Simulation summary

Crystal & Space group & observed & Functional & Theoretical smallest direct gap [eV] \\
\hline
RaMg2N2 & I4/mcm & - & r²SCAN & 1.33 \\
ZrNCl & P4/nmm & ZrNCl (R-3m): smallest direct gap = 3.4 eV (at an unstated temperature, by optical absorption) & r²SCAN+D4 & 2.72 \\